Calculated properties

CaMgB8 [Pmn21, orthorhombic], -1.5% (001) biaxial strain, out-of-plane dimension fixed by GGA-PBE => E_strained − E_unstrained 5.263 meV atom⁻¹, average in-plane stress (tensile positive) -5.946 GPa
PbSbAsO6 [P312, trigonal], biaxially strained by +2.4% in the (0001) plane by WC => computed E_g 1.51 eV
NbWO4 [Cm, monoclinic] by PBE+D3(BJ) => volume per atom 11.9 Å3/atom
ordered Cd0.8Zn0.2Se0.2S0.8 [Cm, monoclinic], uniaxially strained by +2.4% along [010], zero transverse strain by BLYP => computed minimum direct energy gap 0.847 eV
TaSiC2 [P3m1, trigonal], biaxially strained by +0.75% in the (0001) plane by MACE-MPA-0 (machine-learned potential) => E_strained − E_unstrained 1.436 meV atom⁻¹, average in-plane stress (tensile positive) 2.463 GPa
stishovite (silica) [P42/mnm, tetragonal], pressurized to 4 GPa by GGA-PBEsol => low-frequency dielectric constant 10.5 [expt.: SiO2 (amorphous) at ambient pressure: static permittivity 3.9 (298 K)]
KLaRu2O6 [Amm2, orthorhombic], biaxially strained by +3% in the (001) plane by GGA-PBEsol => volume per atom 12.3 Å3/atom
KTiH3 [Pm-3m, cubic] by r²SCAN (remark: not the ground state; doubtful) => DOS near E_F (about ±0.4 eV) 0.716 states/eV per atom
PtNi3Si4 [Pm, monoclinic] by SevenNet-l3i5 (machine-learned potential) => E_form -0.56 eV/atom
AuGaO2 [P3m1, trigonal], at the lattice parameters of AgGaO2 by DFT-LDA (remark: doubtful) => DOS near E_F (about ±0.2 eV) 0.328 states/eV per atom
ordered Zr0.5Ti0.5Ge [Pmmn, orthorhombic] by PW91 (remark: doubtful: it includes the strain energy of another functional's geometry) => E_form -0.53 eV/atom
tungsten phosphide (WP) [P-6m2, hexagonal], uniaxially strained by +2% along [11-20] by GGA-PBE => computed E_g 0.00 eV [expt.: unstrained WP (B31, Pnma): band gap 0 eV (a metal, no gap)]
lead carbonate (PbCO3) [Pnma, orthorhombic] by SCAN => computed minimum direct energy gap 3.528 eV [expt.: band gap 4.4 eV]
ordered Cd0.625Hg0.375Te [Pm, monoclinic], biaxially strained by -1.5% in the (010) plane by PET-OMAD-S (machine-learned potential) => volume per atom 33.9 Å3/atom
BeGa2O4 [P21/m, monoclinic], +3.6% (001) biaxial strain, out-of-plane dimension fixed by GFN1-xTB (tight binding) (remark: without LO-TO splitting) => ω_max(Γ) 627 cm^-1
PdPtGeSi [Pm, monoclinic], uniaxially strained by -1.2% along [001] by MACE-MPA-0 (machine-learned potential) => E_strained − E_unstrained 1.062 meV atom⁻¹, stress along the uniaxial loading direction (positive for tension) -1.812 GPa
ordered Ge0.625Sn0.375 [P3m1, trigonal] by GGA-PBE => DOS near E_F (about ±0.2 eV) 0.065 states/eV per atom
GeSi5 [Cmc21, orthorhombic] by GGA-PBE => volume per atom 22.5 Å3/atom
h-BN [P63/mmc] by optB88-vdW => frequency of the lowest Γ-point optical mode (negative values denote imaginary frequencies) 27.84 cm^-1
ordered W0.5Mo0.5STe [P-6m2, hexagonal] by PBE+D3(BJ) (remark: doubtful) => elastic stiffness coefficient c44 25.76 GPa, polycrystalline Poisson's ratio ν (Hill average) 0.188
Y2Co8GaAl [Cmmm] by PET-OMat-S (machine-learned potential) => bulk modulus B 120 GPa
Ba3B2V3O12 [P-62m] by PBE+U => largest local magnetic moment (spin contribution) 1.050 Bohr magnetons
Fe3Co10Pt [P3m1, trigonal] by PET-OMat-S (machine-learned potential) => volume per atom 11.5 Å3/atom
KGeI3 [R3m], on the lattice of TlGeI3 by GGA-PBEsol => hole effective mass (harmonic mean over directions) 0.068 m_0
rock-salt indium nitride [Fm-3m, cubic] by SCAN => volume per atom 12.6 Å3/atom [expt.: InN (P63mc): volume 15.39 Å³/atom (diffraction)]
HfSnSi2O8 [I-4m2], +1.5% shear strain between [100] and [001] by GGA-PBE => low-frequency dielectric constant 12.4
ordered MgS0.5Se0.25Te0.25 [P3m1, trigonal] by GGA-PBE => E_form -1.21 eV/atom
ordered SrHf0.5Ti0.5O3 [Amm2, orthorhombic], uniaxially strained by -3% along [010], zero transverse strain by GGA-PBE (remark: doubtful: the k-points may have missed a band edge, or a crossing of bands) => m_e* 2.42 m_0
InAl2SbAs2 [Imm2] by PET-OMat-S (machine-learned potential) => bulk modulus B 54 GPa
HfNb2MoSi4 [Pmmm, orthorhombic], pressurized to 10 GPa by GGA-PBE => DOS near E_F (about ±0.2 eV) 0.523 states/eV per atom
WPI [P-6m2, hexagonal], pressurized to 8 GPa by PBE+D3(BJ) => lattice parameter a 3.241 angstrom, c-axis lattice parameter 11.92 angstrom, density ρ 10.46 g/cm^3, mean nearest-neighbor separation 2.586 angstrom, smallest first-neighbour distance of tungsten 2.416 angstrom, longest center-to-vertex distance in the W coordination polyhedron 2.756 angstrom
Sr2IrCoO6 [P-1, triclinic] by PBE+U => largest local magnetic moment (spin contribution) 2.740 Bohr magnetons